Computed values

According to r²SCAN+rVV10, Ag₁₇Te₂ (P1̄, No. 2) has a mass density of 9.49 g/cm^3, an energy relative to the most stable decomposition products of 28 meV/atom, a crystal binding energy relative to isolated atoms of 3.10 eV/atom and a DOS at the Fermi level of 0.20 per eV per atom.

As measured, KInTe2 (I4/mcm) has a volume of 33.78 Å³/atom (296 K, diffraction). According to r²SCAN, KInTe₂ (I4/mcm, No. 140) has a cell volume per atom of 35.2 Å³/atom.